Ta2NiGe (P2_1/m), (010) surface plane, 3.6 Å film by DFT-HSE06 -> calculated band gap 0.00 eV
WSSe (Pnma) by HISS -> calculated band gap 1.62 eV [measured: WSSe (P3m1): optical gap = 1.9 eV (film, 1 layer, 0 K, photoluminescence)]